formula & space group & case & experimental value & functional & remark & volume [Å³/atom] \\
\hline
HfV3Si8 & Amm2 & +0.75% uniaxial strain along [001] & - & PBE & - & 14.1 \\
YCd4SbO4 & No. 123 & at 7.5 GPa & - & PBEsol & - & 16.3 \\
PbGeO2 & No. 8 & at 8 GPa & - & LDA & - & 14.0 \\
MnP2FeO6 & No. 146 & biaxially strained by -1% in the (0001) plane & - & PBE & - & 15.4 \\
barium zinc fluoride & No. 36 & - & volume 14.85 Å³/atom (295 K, diffraction) & CHGNet 0.3.0 (machine-learned potential) & - & 15.8 \\
Y2TiCrO7 & No. 36 & - & - & PBE+U & - & 11.9 \\
ordered W0.75Mo0.25O3 & No. 123 & biaxially strained by -2.4% in the (110) plane & - & PBEsol & - & 13.4 \\
Sr2PtTeO6 & I4/m & +0.75% biaxial strain in the (100) plane & - & PBE & - & 14.0 \\
Cr3MoO12 & P4mm & - & - & PET-OMat-S (machine-learned potential) & - & 14.9 \\
ordered Sn0.5Ge0.5ScSbS4 & No. 21 & biaxially strained by +1.5% in the (001) plane & - & PET-OMat-S (machine-learned potential) & - & 23.6 \\
face-centered cubic tin & - & - & Sn (I41/amd): volume 27.06 Å³/atom (298 K, diffraction) & GFN1-xTB (tight binding) & - & 20.1 \\
Ti2MoIrSi4 & Pm & -1.5% biaxial strain in the (001) plane & - & PBE & - & 14.3 \\
Fe4CoPdNi2 & No. 38 & biaxially strained by +1.5% in the (001) plane & - & PET-OMat-S (machine-learned potential) & - & 12.2 \\
ordered GaSe0.25S0.75 & No. 156 & - & - & PET-MAD-S 1.6+D3(BJ) (machine-learned potential) & - & 22.1 \\
rutile tungsten dioxide & No. 136 & - & WO2 (P21/c): volume 11.09 Å³/atom (diffraction) & PBEsol & doubtful & 10.9 \\
low cristobalite (silica) & - & - & volume 14.27 Å³/atom (diffraction) & SevenNet-0 (machine-learned potential) & - & 15.4 \\